Simulation summary

Q: What does HSE06 give for a Ge dangling bond (backed by three Ge) near the interface of GeO2 on Ge(001) (1.5 Å into the Ge from interface 2, total charge +1, reaction: Ge-H + H in a bond of the channel → bare Ge + H2) (remark: one path at one site in one model; an end point may not be fully relaxed; not checked against measurements)?
A: The energy of the initial state relative to the neutral dangling bond alone, H2 in the gas and a hole at the valence edge of Ge is 0.25 eV.

Q: What does r2SCAN-D4//ωB97X-D3(BJ) give for the gas-phase dissociative electron attachment e⁻ + AsH2(OEt) → AsH2⁻ + OEt (remark: not checked against measurements; a structure keeps a stray imaginary mode)?
A: The thermochemical threshold energy at 0 K is 1.42 eV.

Task: estimate the LDA result for rutile TiO2 ((111) film strained 50% of the way to the lattice of RhO2, space group C2/m, the ideal rutile cell's axes a ≤ b) (remark: not checked against measurements; its symmetry isn't settled).
Answer: lattice constant a 4.520 Å, lattice constant b 4.520 Å, lattice constant c 2.935 Å, volume per formula unit 29.98 Å³ and largest deviation of a cell angle from 90° 0.8 degrees

Task: estimate the HSE06 result for an O vacancy holding one H (charge 0; as H on metal; the missing O was bonded to 3 In and 1 Ga; nearest metals Ga at 1.9 Å, In at 2.6 Å, In at 2.6 Å, In at 3.2 Å and Ga at 3.2 Å) in a-InGaZnO4 (low density, 5.53 g/cc) (remark: not checked against measurements; a learned potential made the glass).
Answer: energy relative to the mean of the two neighbouring charge states (positive if this form is never stable) 0.78 eV

Q: What does RPBE//rev-vdW-DF2 give for F atom transfer from adsorbed SiF4 to the Si-terminated (112) surface of tetragonal WSi2, leaving SiF3* (remark: DFT didn't follow the whole path)?
A: The activation barrier from the adsorbed reactant is 1.31 eV and the energy of the transition state relative to the gas-phase reactant is 1.39 eV.

Task: estimate the PW6B95-D3(BJ)//ωB97X-D3(BJ) result for the gas-phase reaction Hf(CH3O)(MeCp)2(CH3) + C6H5OH → Hf(OC6H5)(CH3O)(MeCp)(CH3) + MeCpH (second reactant: a molecular model of a phenolic hydroxyl; surface modeled: an oxidised carbon mask, or a resist; MeCpH: 1-methylcyclopentadiene) (remark: not checked against measurements).
Answer: reaction enthalpy at 298 K -1.0 kJ/mol

Task: estimate the HSE06 on r2SCAN geometries result for an In atom (bonded to 6 O; 3.24 Å from the defect) at an O vacancy holding one H (charge -1; as H on metal; the missing O was bonded to 3 In; nearest metals In at 1.8 Å, In at 1.9 Å, In at 2.1 Å, Ga at 3.5 Å and In at 3.7 Å) in amorphous In-Ga-Zn-O (In:Ga:Zn = 3:1:1) (remark: such values missed their lab check, which had only other elements; a learned potential made the glass; it may ionize in a larger cell; metals trap two of the electrons, and in HSE06 such forms are almost never as stable as charge +1).
Answer: quadrupole coupling C_Q of ¹¹⁵In -173 MHz

Q: What does PBEsol give for In/Nb co-doped tetragonal ZrO2 (P42/nmc) with 3.12% In and 3.12% Nb on the cation sites (fully relaxed, single Zr30InNbO64 SQS) (remark: the same calculation in r2SCAN+rVV10 missed its lab check)?
A: The mean static permittivity (at fixed strain) is 56.9, the lowest principal static permittivity (at fixed strain) is 19.6, the middle principal static permittivity (at fixed strain) is 73.8 and the highest principal static permittivity (at fixed strain) is 77.5.

Task: estimate the LDA result for La:ZrO2, tetragonal P42/nmc, 6.25% cation-site substitution with 1.56% compensating and 3.12% additional uncompensated O-site vacancies (fully relaxed, single Zr30La2O61 SQS) (remark: not checked against measurements).
Answer: mean optical permittivity 6.26

Task: estimate the r2SCAN+rVV10 result for α-cristobalite SiO2(101) with 4.9 Si-H per nm² (1.63 nm² cell).
Answer: highest occupied level of the slab (relative to vacuum) -8.14 eV and lowest unoccupied level of the slab (relative to vacuum) -0.74 eV

Task: estimate the r2SCAN+rVV10 result for the reaction Hf-N + H2O → Hf-OH + H-N of one molecule with one Hf-N bond in Hf2Si2O5N2 (amorphous) (at one 2.17 Å bond picked as typical, with the attacked Hf bonded to 3 N and 5 O, and the leaving N to 1 Si and 3 Hf at angles of 90°, 109° and 125° to the bond, in the product) (remark: a learned potential made the glass; other bonds change too; the attacked bond doesn't fully break).
Answer: distance from the attacked Hf to the leaving N 2.36 Å, distance from the attacked Hf to the molecule's O 2.23 Å, distance from the molecule's O to the transferred H 3.28 Å and distance from the leaving N to the transferred H 1.04 Å

Task: estimate the CCSD(T)//ωB97X-D3(BJ) result for gaseous SbEt2 (name: diethylantimony) (remark: not checked against measurements).
Answer: vertical ionization energy 7.39 eV, adiabatic ionization energy 7.29 eV, vertical electron affinity 0.93 eV, adiabatic electron affinity 1.04 eV and anion vertical detachment energy 1.02 eV

Q: What does ωB97M-V//ωB97X-D3(BJ) give for the gas-phase ion-pair formation e⁻ + SnH3(OH) → SnH3⁺ + OH⁻ + e⁻ (remark: not checked against measurements)?
A: The thermochemical threshold energy at 0 K is 9.68 eV.

Task: estimate the HISS result for Rh replacing Zr in monoclinic zirconium oxide (total magnetic moment 1 μB for q = -4 and 0 μB for q = -5, metastable configuration at q = -5) (remark: one charge is never the lowest (negative U); it has rearranged away from the named sites; a lower electronic state was found; one vibration describes it poorly; such values missed their lab check).
Answer: Huang Rhys factor (charge -4, from the geometry of charge -5) 74, effective phonon energy (charge -4, along the -4/-5 configuration coordinate) 16 meV, Huang Rhys factor (charge -5, from the geometry of charge -4) 87 and effective phonon energy (charge -5, along the -4/-5 configuration coordinate) 20 meV

Task: estimate the r2SCAN+rVV10 result for the reaction Mo(CO)6 → Mo(CO)5* + CO* at a full inhibitor layer of 1-hexyne (bound by BuCCH → C6H9* + ½ H2; 5.9 per nm²) on clean (110) facet of Mo (supercell area of 1.54 nm²) (remark: not checked against measurements; from a constrained structure, not a true saddle).
Answer: transition-state energy (relative to the separated reactants) 5.45 eV, activation barrier (from the adsorbed state) 5.81 eV and shift of the transition-state energy by the inhibitor (inhibited less uninhibited surface, each at its best site) 10.77 eV

Q: What does HSE06 give for Pt at an interstitial site in 2H-molybdenum(IV) sulfide (P63/mmc)?
A: The distance from the Pt atom to its nearest neighbour, S (charge 0) is 2.18 Å.

Task: estimate the harmonic transition-state theory on RPBE//rev-vdW-DF2 result for *C2H5 → *CH3CH + *H on C54-TiSi2(111) (Si-terminated).
Answer: log10 of the forward rate constant in s⁻¹ (200 °C) 3.8, log10 of the forward rate constant in s⁻¹ (300 °C) 5.3, log10 of the forward rate constant in s⁻¹ (400 °C) 6.5 and log10 of the backward rate constant in s⁻¹ (300 °C, per site at unit coverages) 9.9

Task: estimate the rev-vdW-DF2 result for Si-terminated tetragonal MoSi2(112) with one Mo atom 3.1 Å below the surface replaced by Ge (remark: this method missed its lab check on pure metals).
Answer: substitution energy (Ge taken from solid Ge, Mo returned to solid Mo) 3.71 eV and segregation energy (from the like site 5.0 Å deep, negative if this site is favored) -0.68 eV

Q: What does r2SCAN-D4//ωB97X-D3(BJ) give for fragmentation of a free LaF molecule into La⁺ + F⁻ by inelastic electron scattering (remark: not checked against measurements; an atom's spin-orbit lowering may be too small)?
A: The thermochemical threshold energy at 0 K is 8.86 eV.

Task: estimate the LAK + Landauer transport result for H at the Σ5(001) twist GB in fcc Cu (interstitial solute, N/A = 3.13 nm⁻²) (remark: the same calculation in r2SCAN missed its lab check on pure metals' clean boundaries; may not be converged).
Answer: specific resistance added to the clean boundary's 0.078 fΩ m², specific resistance 0.235 fΩ m², mean electron reflection probability 20.6 % and Landauer conductance per area 0.8767 ×10¹⁵ S/m²

Task: estimate the r2SCAN+SOC + a Boltzmann size-effect model result for Heusler Cu2ZrAl (Fm-3m) (averaged over orientations, single crystal with fully diffuse surfaces) (remark: not checked against measurements; its bulk resistivity comes from a calculation that missed its lab check).
Answer: square-wire resistivity at 295 K (5 nm wide) 41.3 μΩ cm, square-wire resistivity at 295 K (10 nm wide) 28.6 μΩ cm, square-wire resistivity at 295 K (20 nm wide) 22.4 μΩ cm and square-wire resistivity at 295 K (50 nm wide) 19.0 μΩ cm

Q: What does r²SCAN give for LaPt (Cmcm) (axes a < c < b)?
A: The lattice constant a is 3.989 Å, the lattice constant b is 11.196 Å and the lattice constant c is 4.533 Å.
In experiments on it, a = 3.974, b = 11.037, c = 4.558 Å (on the paper's own axes).

Task: estimate the scalar-relativistic ωB97M-V result for an isolated pair of neutral Cr and I atoms (lowest electronic state found, classical scattering by the repulsive part of the potential, by centre-of-mass energy) (remark: not checked against measurements).
Answer: momentum-transfer cross section (at 100 eV) 4.71 Å², momentum-transfer cross section (at 300 eV) 2.89 Å², momentum-transfer cross section (at 1000 eV) 1.50 Å² and momentum-transfer cross section (at 3000 eV) 0.778 Å²

Q: What does transition-state theory on rev-vdW-DF2//r2SCAN+rVV10 give for the reaction (O)2TiCl2* + H2O → (O)2TiCl(OH)* + HCl (co-reactant's ligand exchange; following O-H* + TiCl4 → O-TiCl3* + HCl and then O-H* + O-TiCl3* → (O)2TiCl2* + HCl; the grafted Ti is bonded to two O of the surface) on hydroxylated anatase TiO2(001), with 4.7 terminal OH per nm² (1.28 nm² cell) (remark: r2SCAN+rVV10 missed its lab check on barriers; the products lie above the transition state)?
A: The log10 of the rate of crossing the barrier in s⁻¹ (from the gas at 1 Torr, per free site, 100 °C) is 3.0, the log10 of the rate of crossing the barrier in s⁻¹ (from the gas at 1 Torr, per free site, 200 °C) is 2.6, the log10 of the rate of crossing the barrier in s⁻¹ (from the gas at 1 Torr, per free site, 300 °C) is 2.3, the log10 of the rate of crossing the barrier in s⁻¹ (from the gas at 1 Torr, per free site, 400 °C) is 2.2, the log10 of the rate constant of crossing the barrier in s⁻¹ (from the adsorbed state, 100 °C) is 6.5 and the log10 of the rate constant of crossing the barrier in s⁻¹ (from the adsorbed state, 200 °C) is 7.8.